First-principles data

In2Ag3Ge2 (space group No. 12) | PET-OMat-S (machine-learned potential) (remark: doubtful; without LO-TO splitting) | highest optical phonon frequency at Γ 153 cm-1
α-NaCoO2 | DFT-PBE | average volume per atom 9.7 A^3/atom
ZrVN2 (space group P-3m1), -1.5% biaxial strain in the (0001) plane | DFT-PBEsol | average volume per atom 10.1 A^3/atom
Ba3LaTaAl3O12 (space group No. 38) | MACE-MPA-0 (machine-learned potential) | formation energy per atom -3.07 eV/atom
WMo2N3 (space group No. 36), at 7.5 gigapascals | DFT-r2SCAN | lattice constant a 2.824 Å | unit-cell edge length b 14.71 Å | lattice parameter c 5.693 Å | mass density 11.74 g/cm³ | mean NN distance 2.154 Å | shortest N nearest-neighbour distance 2.142 Å
HfWO5 (space group I4mm) | PW91 | formation energy per atom -2.65 eV/atom
VHfS2Se2, sheet | DFT-PBE (remark: doubtful) | work function Φ 5.47 eV
tetragonal perovskite BaTiO3, -0.75% equibiaxial strain in (001) | rigid-ion Morse (force field) (remark: doubtful) | average volume per atom 12.7 A^3/atom; vs experiment: unstrained BaTiO3 (P4mm): volume = 12.81 Å³/atom (298 K, diffraction)
ScGa2AlO6 (space group No. 146), +1.2% shear deformation between [11-20] and [1-100] | revPBE | CBM effective mass 0.37 m_e
BaCaHf2O6 (space group No. 25) | DFT-PBEsol | average volume per atom 14.0 A^3/atom
Li2TaNbO6 (space group R-3) | DFT (LDA) | hole conductivity effective mass (directional harmonic mean) 1.579 m_e | arithmetic mean of the Voigt and Reuss shear moduli 103.0 GPa | VRH-averaged elastic modulus E 254.4 GPa | elastic constant C11 287.4 GPa | elastic constant C12 59.31 GPa
NiSi2 (space group Fm-3m) | vdW-DF-C09 (remark: without LO-TO splitting) | highest optical phonon frequency at Γ 335 cm-1